Compound, Space group, System, experiment, Theory, Volume [Å³ per atom]
zinc-blende CdS, F-43m, +1.5% biaxial strain in the (001) plane, unstrained CdS (F-43m): volume = 24.81 Å³/atom (diffraction), GGA-PBE, 26